[r²SCAN] monoclinic ordered Si2.5Ge0.5C2 (Cm, #8), neutral Si vacancy defect (Vac_Si) (site 3 of 5), 30-atom simulation cell: avg. 1NN radial relaxation around the defect (+ outward, − inward) = 0.280 Å, largest displacement magnitude among host-lattice atoms = 0.371 Å
[PET-OMat-S+D3(BJ) (machine-learned potential)] monoclinic Sn2GeSi3N8 (Pm, #6): volume = 12.5 A^3/atom
[GGA-PBE] Zr2AlC MAX phase(11-20) surface, slab thickness = 4.9 Å: density of states N(E) averaged over approximately EF ± 0.2 eV = 0.823 states/eV per atom
[HSE] orthorhombic GaAl2Sb3 (gallium aluminum antimonide) (Imm2, #44), (0 1 0) surface, slab thickness = 13.0 Å: ionisation energy = 5.12 eV
[GGA-PBE] δ-tungsten mononitride(11-20) surface (P-6m2, #187), slab thickness = 8.6 Å: E_vac − EF = 4.48 eV [lab value: WN (phase not stated): work function 5 eV]
[r²SCAN+D3(BJ)] rhombohedral BiSbSeTe2 (R3m, #160): cell length a = 4.249 Å, c-axis lattice parameter = 30.57 Å, density = 6.931 g/cm3, mean distance to the closest neighbouring atom = 3.013 Å, average interlayer spacing = 10.19 Å
[GGA-PBEsol] orthorhombic Si3GeSn2 (Imm2, #44): bulk modulus B = 68 GPa
[GGA-PBEsol] orthorhombic Mg3B2O6 (Pnnm, #58), substitutional Hg impurity at the B site (Hg_B), doped with 12.5% mercury: cell length a = 4.632 Å, lattice parameter b = 5.444 Å, c-axis lattice parameter = 8.530 Å, average distance from the dopant site to its 3 nearest neighbors = 2.047 Å, lattice volume change on a per-atom basis = 4.856 %
[GGA-PBEsol] Nb4CoSi (P4/mcc): density of states N(E) averaged over approximately EF ± 0.4 eV = 0.902 states/eV per atom
[GGA-PBEsol] L12 PtNi3 (Pm-3m, #221) (remark: doubtful): average Fermi velocity = 2.255 10⁵ m/s
[PET-OMat-S (machine-learned potential)] orthorhombic Hf2V2TiN5 (hafnium vanadium titanium nitride) (Immm, #71): bulk modulus B = 239 GPa
[GGA-PBEsol] Pt (Fm-3m), (001) surface, 15.9 Å film: E_vac − EF = 5.76 eV [lab value: Pt (Fm-3m): work function 5.36 eV (average over surfaces)]
[DFT-LDA] hexagonal intermetallic AgAl (P-6m2, #187): density of states N(E) averaged over approximately EF ± 0.2 eV = 0.258 states/eV per atom, average Fermi velocity = 9.959 10⁵ m/s
[PBE+D3(BJ)] 4H-tin disulfide, 2D sheet, thickness of 2 layers: mean distance to the closest neighbouring atom = 2.584 Å, vertical height h between the lowest and highest atoms = 8.819 Å, average interlayer spacing = 5.854 Å
[GGA-PBEsol] monoclinic ordered NaCl0.6Br0.4(1 0 0) surface (C2/m, #12), slab thickness = 18.2 Å: theoretical band gap = 4.43 eV
[GGA-PBE] monoclinic Ag2BiO3 (silver bismuth oxide) (Pc, #7), neutral Ag vacancy defect (Vac_Ag) (site 1 of 4), 24-site supercell, all Δμ = 0 relative to the elemental phases (remark: doubtful: it includes the strain energy of another functional's geometry): defect formation enthalpy ΔHf = 0.58 eV
[revPBE] tetragonal Cd6SnSb (cadmium tin antimonide) (P4/mmm, #123), substitutional Pb impurity at the Sn site (Pb_Sn), 1/4 substitution (remark: doubtful): density of states N(E) averaged over approximately EF ± 0.4 eV = 0.301 states/eV per atom
[GGA-PBEsol] CdHgGa2Al2Te8 (C2): volume = 31.5 A^3/atom
[GGA-PBEsol] orthorhombic Sc2AlN3 (scandium aluminum nitride) (Immm, #71), substitutional Si impurity at the N site (Si_N) (site 2 of 2), -1.5% biaxial strain in the (001) plane (cubic {110}), 16.7% Si substitution: cell length a = 3.015 Å, lattice parameter b = 4.353 Å, c-axis lattice parameter = 10.34 Å, average distance from the dopant site to its 6 nearest neighbors = 2.493 Å, lattice volume change on a per-atom basis = 12.13 %
[HSE06@PBE] ferroelectric LiTaO3 (R3c), N substituting for O, 8.33% N: theoretical largest energy gap near the Fermi level = 1.973 eV, theoretical electronic gap between occupied and empty levels = 1.498 eV, net spin magnetisation per cell = 1 μB, maximum spin magnetic moment on a single atom = 0.267 μB [lab value: undoped LiTaO3 (R3c): band gap 4.8 eV (powder, UV-vis diffuse reflectance)]
[DFT-LDA] Mo2S3Se (P21/m): directionally averaged hole effective mass (harmonic mean) = 0.867 m₀
[GGA-PBEsol] Mg3CdZn2O6 (P3m1): cell length a = 3.044 Å, c-axis lattice parameter = 15.03 Å
[r²SCAN] monoclinic ordered GaP0.2As0.8 (Cm, #8), neutral As vacancy defect (Vac_As) (site 1 of 4), 30-atom simulation cell (remark: doubtful): net spin magnetisation per cell = 1.002 μB, maximum spin magnetic moment on a single atom = 0.127 μB
[SevenNet-l3i5 (machine-learned potential)] orthorhombic Ba5SrGaBiO2 (Pmm2, #25): bulk modulus B = 30 GPa